DFT results

When HfAuZn4 (#191) (-0.8% [0001] uniaxial strain) is calculated with r2SCAN, the volume is 15.7 Å³/atom.
When PbMgS2 (#156) (P = 4 GPa) is calculated with r2SCAN, the volume is 25.9 Å³/atom.
When Ti4C2AsSe (P-6m2) is calculated with GAM, the volume is 13.3 Å³/atom.
We ran r²SCAN+D3(BJ) on β-GaSe (-0.5% [0001] uniaxial strain) and found that its volume is 24.4 Å³/atom. In experiments on unstrained GaSe (P63/mmc), the volume is 24.24 Å³/atom (diffraction).
When Ni2Co3Ge (#164) is calculated with PBEsol, the volume is 10.8 Å³/atom.
We ran MACE-MPA-0 (machine-learned potential) on ordered RhAsTe0.75Se0.25 (#146) and found that its volume is 19.8 Å³/atom.
When ScNb3C2P2 (#156) is calculated with r²SCAN+rVV10+SOC, the volume is 13.9 Å³/atom.
When WCoNi6 (#69) is calculated with EAM (force field), the volume is 11.4 Å³/atom.